Computed values

| formula | symmetry | case | functional | remark | result | experimental value |
|---|---|---|---|---|---|---|
| TiCrSb2 | P-3m1 | - | PET-OMat-S (machine-learned potential) | - | bulk modulus 77 GPa | - |
| (010)-oriented Hf1 Se4 Zr1 surface | P21/m | thickness t = 5.9 Å | DFT (PBEsol) | - | ionization potential 4.90 eV | - |
| Hf1 S3 | P21/m | 2D sheet, 3-layer-thick film | PBE0@PBE | - | calculated energy band gap 2.73 eV | bulk Hf1 S3 (P21/m): band gap = 1.95 eV |
| Al2 S6 Zn3 | R3 | substitutional gallium on the zinc site, on 1 of 9 sublattice sites | DFT (PBE) | doubtful: it includes the strain energy of another functional's geometry | energy of substitution 1.46 eV | - |
| InGaPSb | Pmm2 | neutral P-on-Sb antisite, 32-atom cell | DFT (r2SCAN) | - | average displacement of first-nearest-neighbor atoms away from the defect site -0.196 Å; maximum host-atom displacement 0.200 Å | - |
| Ga2CO | P3m1 | (11-20) surface, 5.0 Å film | DFT (PBEsol) | doubtful | density of states within about 0.2 eV of the Fermi energy 0.154 states/eV per atom | - |
| (110)-oriented Nb1 O1 surface | Pm-3m | thickness t = 9.9 Å | DFT (PBE) | doubtful: it includes the strain energy of another functional's geometry | surface formation energy 2.44 J m-2 | - |
| CdHgZnTe3 | Imm2 | (100) surface, 9.0 Å film | DFT (PBEsol) | - | EA 3.97 eV | - |
| (100)-oriented As3 Ga1 In2 surface | Imm2 | thickness t = 4.2 Å | DFT (PBE) | doubtful: it includes the strain energy of another functional's geometry | surface formation energy 0.36 J m-2 | - |
| rutile MnF2 | P42/mnm | substitutional iron on the manganese site, on 1 of 8 sublattice sites | DFT (r2SCAN) | - | lattice constant a 4.842 Å; c-axis length 3.297 Å; mean distance between the dopant and its 6 nearest neighbours 2.083 Å; relative change in mean atomic volume -1.038 % | - |
| D019 NbCo3 | - | - | WC | - | density of states within about 0.4 eV of the Fermi energy 1.117 states/eV per atom | - |
| (100)-oriented As2 Ga3 P1 surface | Imm2 | thickness t = 5.9 Å | PET-OMat-S (machine-learned potential) | - | surface formation energy 0.64 J m-2 | - |